How well do first-principles methods describe TlYbS2 (R-3m)?

Lattice constant c. Measurements give 22.47 Å (trigonal alpha-NaFeO2 type, powder diffraction) and 22.53 Å (alpha-NaFeO2 type). Calculations give 20.15 Å with DFT-r2SCAN.

Lattice constant a. Experiment gives 3.935 Å (trigonal alpha-NaFeO2 type, powder diffraction) and 4.01 Å (alpha-NaFeO2 type). Calculations give 4.043 Å with DFT-r2SCAN.